DFT results

Formula  Symmetry  System  experiment  Functional  Remark  Result
SnPtS2Te2  -  sheet  -  optB86b-vdW  doubtful  EA 4.45 eV
In<sub>5</sub>BN<sub>6</sub>  P31m  -  -  PET-MAD-S 1.6 (machine-learned potential)  -  V/N 13.4 A^3/atom
SnGe<sub>2</sub>N<sub>4</sub>  Imma  (001) biaxial strain, ε = +1.5%  -  HSE06@PBE  -  calculated bandgap energy 1.27 eV
Mn<sub>2</sub>FeCoNi<sub>12</sub>  Pmmm  -  -  PET-OMat-S (machine-learned potential)  -  lowest optical-branch frequency at the BZ center (negative for an imaginary mode) 148.5 cm⁻¹
ZrGe<sub>2</sub>S<sub>2</sub>O<sub>4</sub>  P1  -  -  SevenNet-l3i5 (machine-learned potential)  -  E<sub>f</sub> -1.56 eV/atom
WMoS<sub>3</sub>Te  P3m1  (0001) biaxial strain, ε = +1.5%  -  PET-OMat-S+D3(BJ) (machine-learned potential)  -  lowest optical-branch frequency at the BZ center (negative for an imaginary mode) 32.43 cm⁻¹
CsRbSnI6  F-43m  +2.25% uniaxial strain along [111], other dimensions held  -  PET-OMAD-S+D3(BJ) (machine-learned potential)  -  ΔE vs. the undeformed cell 1.910 meV per atom; uniaxial stress (tension positive) 0.692 GPa
AgCuO  Cmme  -  -  PBE+U  -  calculated bandgap energy 0.39 eV
Co<sub>3</sub>Pd  Imm2  ferromagnetic order  -  DFT (PBE)  -  E<sub>f</sub> 0.07 eV/atom
GaAl<sub>3</sub>As<sub>4</sub>  Amm2  +3% strain along [100], no Poisson relaxation  -  CHGNet 0.3.0 (machine-learned potential)  -  ΔE vs. the undeformed cell 4.594 meV per atom; uniaxial stress (tension positive) 2.046 GPa
TiNbVN3  Imm2  -  -  DFT (PBE)  -  net magnetization 0.11 Bohr magnetons per atom
ErZn5  P6/mmm  -0.5% uniaxial strain along [0001]  unstrained ErZn5 (P6/mmm): volume 17.54 Å³/atom (diffraction)  MACE-MPA-0 (machine-learned potential)  -  V/N 16.6 A^3/atom